DFT results

formula & symmetry & system & method & magnetic moment per atom [μB per atom] & lab value \\
\hline
MnGa & Pm-3m, #221 & - & WC & 0.90 & - \\
CrNi5 & Cmmm & - & HSE06 & 1.31 & - \\
MnNiO2 & Cmmm & - & optB88-vdW & 1.10 & - \\
ordered Ba0.5Sr2.5NiO4 & C2, #5 & - & SOGGA & 0.25 & - \\
BaMnZnF6 & P312 & - & TPSS & 0.56 & - \\
Nd2AuZnSi2 & P-6m2 & - & LDA (VWN) & 1.19 & - \\
L12 FePd3 & - & at 2.5 GPa & WC & 1.08 & FePd3 (Pm-3m) at ambient pressure: saturation moment per atom 1.09 μB (experimental moment per formula unit) \\
nickel trifluoride & Pm-3m, #221 & - & r2SCAN & 0.25 & - \\